At the MACE-MPA-0 (machine-learned potential) level, Sr2InSn (P21/m) shows a G_VRH of 16.61 GPa, an E_VRH of 41.36 GPa, a Poisson's ratio (Voigt–Reuss–Hill average) of 0.245, a longitudinal sound velocity vl (polycrystalline) of 3.223 km/s, a S-wave velocity of the polycrystalline material of 1.872 km/s and a θD^el of 187.6 K.

According to SevenNet-l3i5 (machine-learned potential), monoclinic Al2Ga8N4As5P (Pm) has a G_VRH of 27.30 GPa, an E_VRH of 73.81 GPa, a frequency of the highest optical mode at Γ in the computed cell of 590.7 cm^-1, an alloy formation enthalpy from the R3m parent compounds Ga4AlN2P3 and Ga4AlN2As3 of 5.116 meV atom⁻¹, a Poisson's ratio (Voigt–Reuss–Hill average) of 0.352 and a HV (empirical estimate) of 4.123 GPa.

At the PET-MAD-S 1.6 (machine-learned potential) level, cubic Ag5Sc (F-43m) shows a G_VRH of 26.29 GPa, an E_VRH of 71.16 GPa, an elastic stiffness constant C11 of 103.8 GPa, an elastic stiffness constant C12 of 69.40 GPa, an elastic stiffness constant C44 of 34.94 GPa and a frequency of the highest optical mode at Γ in the computed cell of 269.0 cm^-1.

According to PET-MAD-S 1.6 (machine-learned potential), YScPd2 (P4/mmm) has a G_VRH of 30.02 GPa, an E_VRH of 80.62 GPa, an elastic stiffness constant C11 of 128.7 GPa, an elastic stiffness constant C12 of 59.61 GPa, an elastic stiffness constant C13 of 65.95 GPa and an elastic stiffness constant C33 of 129.8 GPa.

According to EAM (force field), hexagonal CuCo3 (P-6m2) has a G_VRH of 63.87 GPa, an E_VRH of 169.5 GPa, an elastic stiffness constant C11 of 250.1 GPa, an elastic stiffness constant C12 of 138.6 GPa, an elastic stiffness constant C13 of 95.26 GPa and an elastic stiffness constant C33 of 308.2 GPa.

According to DFT-HSE06, cubic BaF2 (Fm-3m) has a G_VRH of 25.65 GPa, an E_VRH of 67.00 GPa, an elastic stiffness constant C11 of 92.42 GPa, an elastic stiffness constant C12 of 40.11 GPa, an elastic stiffness constant C44 of 25.32 GPa and a Poisson's ratio (Voigt–Reuss–Hill average) of 0.306. In experiments on it, the shear modulus is 25.5 GPa (fluorite, 298 K, Hill average, pulse superposition), the Young's modulus is 65.6 GPa, the C11 is 90 GPa (300 K), the C12 is 41.1 GPa (at 300 K, by ultrasonic pulse echo, on a single crystal), the C44 is 24.9 GPa (fluorite, single crystal) and the Poisson's ratio is 0.309 (298 K, Hill average of single-crystal elastic constants).

According to PET-OMAD-S (machine-learned potential), hexagonal In3CuRh2La3 (P-62m) has a G_VRH of 21.87 GPa, an E_VRH of 59.86 GPa, an elastic stiffness constant C11 of 97.76 GPa, an elastic stiffness constant C12 of 55.72 GPa, an elastic stiffness constant C13 of 72.66 GPa and an elastic stiffness constant C33 of 88.09 GPa.

According to MACE-MPA-0+D3(BJ) (machine-learned potential), 3R-tungsten disulfide has a G_VRH of 37.11 GPa, an E_VRH of 92.24 GPa, an elastic stiffness constant C11 of 269.3 GPa, an elastic stiffness constant C12 of 56.06 GPa, an elastic stiffness constant C13 of 10.04 GPa and an elastic stiffness constant C33 of 43.99 GPa. In experiments on WS2 (P63/mmc), the Young's modulus is 302.4 GPa (monolayer).

At the PET-OMat-S (machine-learned potential) level, IrCo4 (I4/m) shows a G_VRH of 96.53 GPa, an E_VRH of 234.0 GPa, an elastic stiffness constant C11 of 242.9 GPa, an elastic stiffness constant C12 of 71.57 GPa, an elastic stiffness constant C13 of 96.44 GPa and an elastic stiffness constant C33 of 204.4 GPa.

According to MACE-MPA-0 (machine-learned potential), hexagonal Zn2IrGe (P6_3/mmc) has a G_VRH of 38.11 GPa, an E_VRH of 104.8 GPa, an elastic stiffness constant C11 of 206.4 GPa, an elastic stiffness constant C12 of 155.3 GPa, an elastic stiffness constant C13 of 82.04 GPa and an elastic stiffness constant C33 of 213.1 GPa.

According to PET-OMat-S (machine-learned potential), orthorhombic WTa11 (Cmmm) has a G_VRH of 37.95 GPa, an E_VRH of 106.8 GPa, a Poisson's ratio (Voigt–Reuss–Hill average) of 0.407, a longitudinal sound velocity vl (polycrystalline) of 3.809 km/s, a S-wave velocity of the polycrystalline material of 1.509 km/s and a θD^el of 194.1 K.

According to DFT-r2SCAN, K2NH5 (Cm) has a G_VRH of 4.52 GPa, an E_VRH of 12.09 GPa, a frequency of the highest optical mode at Γ in the computed cell of 3295 cm^-1, a Poisson's ratio (Voigt–Reuss–Hill average) of 0.336, a longitudinal sound velocity vl (polycrystalline) of 3.769 km/s and a S-wave velocity of the polycrystalline material of 1.873 km/s.

According to PET-OMat-S (machine-learned potential), tetragonal CoAl2PtIr2 (I4/mmm) has a G_VRH of 71.65 GPa, an E_VRH of 193.0 GPa, a frequency of the highest optical mode at Γ in the computed cell of 356.8 cm^-1, an alloy formation enthalpy from the P4/mmm parent compounds Ir2PtAl3 and Ir2PtCo3 of 33.63 meV atom⁻¹, a Poisson's ratio (Voigt–Reuss–Hill average) of 0.346 and a longitudinal sound velocity vl (polycrystalline) of 4.683 km/s.

At the MACE-MPA-0 (machine-learned potential) level, orthorhombic Na2RbH3 (Immm) shows a G_VRH of 11.81 GPa, an E_VRH of 29.03 GPa, a Poisson's ratio (Voigt–Reuss–Hill average) of 0.229, a longitudinal sound velocity vl (polycrystalline) of 4.087 km/s, a S-wave velocity of the polycrystalline material of 2.422 km/s and a θD^el of 302.0 K.

At the DFT-PBEsol level, tetragonal germanium disulfide (I-42d) shows a G_VRH of 13.84 GPa, an E_VRH of 34.10 GPa, an elastic stiffness constant C11 of 40.89 GPa, an elastic stiffness constant C12 of -1.55 GPa, an elastic stiffness constant C13 of 23.23 GPa and an elastic stiffness constant C33 of 40.90 GPa. In the lab, GeS2 (amorphous) shows a shear modulus of 8.9 GPa and a Young's modulus of 20 GPa.

According to MACE-MPA-0 (machine-learned potential), trigonal Ni7Co2 (P-31m) has a G_VRH of 102.5 GPa, an E_VRH of 265.3 GPa, an elastic stiffness constant C11 of 375.2 GPa, an elastic stiffness constant C12 of 146.5 GPa, an elastic stiffness constant C13 of 121.9 GPa and an elastic stiffness constant C33 of 397.4 GPa.

According to PET-OMat-S (machine-learned potential), triclinic AuAg3Ta8 (P1) has a G_VRH of 48.92 GPa, an E_VRH of 132.4 GPa, a frequency of the highest optical mode at Γ in the computed cell of 171.8 cm^-1, an alloy formation enthalpy from the C2/m parent compounds Ta2Au and Ta2Ag of -2.101 meV atom⁻¹, a Poisson's ratio (Voigt–Reuss–Hill average) of 0.354 and a longitudinal sound velocity vl (polycrystalline) of 3.797 km/s.

At the PET-OMat-S (machine-learned potential) level, monoclinic PtNi3Co2Si6 (Pm) shows a G_VRH of 68.52 GPa, an E_VRH of 182.8 GPa, a frequency of the highest optical mode at Γ in the computed cell of 445.9 cm^-1, an alloy formation enthalpy from the P21/m parent compounds CoNi2Si3 and CoPt2Si3 of 11.03 meV atom⁻¹, a Poisson's ratio (Voigt–Reuss–Hill average) of 0.334 and a longitudinal sound velocity vl (polycrystalline) of 6.033 km/s.

According to DFT-PBEsol, tetragonal ordered Na0.5Li2.5TeF (I4/mmm) has a G_VRH of 28.41 GPa, an E_VRH of 68.98 GPa, a frequency of the highest optical mode at Γ in the computed cell of 443.3 cm^-1, an alloy formation enthalpy from the Pm-3m parent compounds Na3TeF and Li3TeF of 25.55 meV atom⁻¹, a Poisson's ratio (Voigt–Reuss–Hill average) of 0.214 and a longitudinal sound velocity vl (polycrystalline) of 4.567 km/s.

According to SevenNet-l3i5 (machine-learned potential), hexagonal Ni3Ti7 (P6_3mc) has a G_VRH of 18.35 GPa, an E_VRH of 52.43 GPa, an elastic stiffness constant C11 of 155.0 GPa, an elastic stiffness constant C12 of 118.5 GPa, an elastic stiffness constant C13 of 106.3 GPa and an elastic stiffness constant C33 of 136.4 GPa.

According to MACE-MPA-0 (machine-learned potential), tetragonal Al2AgNi3Ti6 (I4mm) has a G_VRH of 41.48 GPa, an E_VRH of 112.3 GPa, a frequency of the highest optical mode at Γ in the computed cell of 311.1 cm^-1, an alloy formation enthalpy from the P4/mmm parent compounds Ti3Ni2Al and Ti3Ag2Al of 29.27 meV atom⁻¹, a Poisson's ratio (Voigt–Reuss–Hill average) of 0.354 and a longitudinal sound velocity vl (polycrystalline) of 5.637 km/s.

At the MACE-MPA-0 (machine-learned potential) level, pyrite-type zinc peroxide shows a G_VRH of 50.73 GPa, an E_VRH of 135.7 GPa, an elastic stiffness constant C11 of 189.8 GPa, an elastic stiffness constant C12 of 113.2 GPa, an elastic stiffness constant C44 of 61.25 GPa and a Poisson's ratio (Voigt–Reuss–Hill average) of 0.337.

At the MACE-MPA-0 (machine-learned potential) level, rhombohedral CoBaF6 (R-3m) shows a G_VRH of 16.63 GPa, an E_VRH of 43.96 GPa, an elastic stiffness constant C11 of 55.47 GPa, an elastic stiffness constant C12 of 32.55 GPa, an elastic stiffness constant C13 of 25.50 GPa and an elastic stiffness constant C33 of 99.48 GPa.

According to PET-MAD-S 1.6 (machine-learned potential), TaNbMo2 (P4/mmm) has a G_VRH of 71.16 GPa, an E_VRH of 186.8 GPa, an elastic stiffness constant C11 of 291.7 GPa, an elastic stiffness constant C12 of 103.4 GPa, an elastic stiffness constant C13 of 104.4 GPa and an elastic stiffness constant C33 of 288.8 GPa.

According to DFT-r2SCAN, orthorhombic Al3N2As (Cmc2_1) has a G_VRH of 83.95 GPa, an E_VRH of 212.3 GPa, a Poisson's ratio (Voigt–Reuss–Hill average) of 0.265, a longitudinal sound velocity vl (polycrystalline) of 8.310 km/s, a S-wave velocity of the polycrystalline material of 4.703 km/s and a θD^el of 655.5 K.

At the DFT-PBEsol level, tetragonal AuRb5O2Te (P4/mmm) shows a G_VRH of 10.11 GPa, an E_VRH of 26.34 GPa, an elastic stiffness constant C11 of 40.39 GPa, an elastic stiffness constant C12 of 8.22 GPa, an elastic stiffness constant C13 of 13.19 GPa and an elastic stiffness constant C33 of 53.00 GPa.

At the PET-MAD-S 1.6 (machine-learned potential) level, rhombohedral PtMg4Si2 (R-3m) shows a G_VRH of 37.84 GPa, an E_VRH of 95.06 GPa, an elastic stiffness constant C11 of 114.1 GPa, an elastic stiffness constant C12 of 40.64 GPa, an elastic stiffness constant C13 of 30.30 GPa and an elastic stiffness constant C33 of 157.4 GPa.

At the DFT-PBEsol level, orthorhombic ordered SnS0.5Te0.5 (Pmc2_1) shows a G_VRH of 19.54 GPa, an E_VRH of 48.92 GPa, a Poisson's ratio (Voigt–Reuss–Hill average) of 0.252, a longitudinal sound velocity vl (polycrystalline) of 3.156 km/s, a S-wave velocity of the polycrystalline material of 1.819 km/s and a θD^el of 198.2 K.

At the PET-OMat-S+D3(BJ) (machine-learned potential) level, rhombohedral ordered Mg0.4Zn0.6S0.2Te0.8 (R3m) shows a G_VRH of 16.78 GPa, an E_VRH of 44.97 GPa, an elastic stiffness constant C11 of 74.88 GPa, an elastic stiffness constant C12 of 35.73 GPa, an elastic stiffness constant C13 of 29.91 GPa and an elastic stiffness constant C33 of 81.25 GPa.

At the SevenNet-l3i5 (machine-learned potential) level, rhombohedral Ni4PdCo3 (R3m) shows a G_VRH of 83.64 GPa, an E_VRH of 223.7 GPa, an elastic stiffness constant C11 of 378.4 GPa, an elastic stiffness constant C12 of 186.6 GPa, an elastic stiffness constant C13 of 138.2 GPa and an elastic stiffness constant C33 of 381.4 GPa.

According to PET-OMat-S (machine-learned potential), hexagonal Co3Y2Ge (P6_3/mmc) has a G_VRH of 46.91 GPa, an E_VRH of 123.9 GPa, an elastic stiffness constant C11 of 189.1 GPa, an elastic stiffness constant C12 of 73.80 GPa, an elastic stiffness constant C13 of 79.90 GPa and an elastic stiffness constant C33 of 188.5 GPa.

According to DFT-PBEsol, hexagonal VTaNa2Se4 (P-6m2) has a G_VRH of 43.69 GPa, an E_VRH of 107.9 GPa, an elastic stiffness constant C11 of 140.3 GPa, an elastic stiffness constant C12 of 38.92 GPa and an elastic stiffness constant C13 of 34.51 GPa.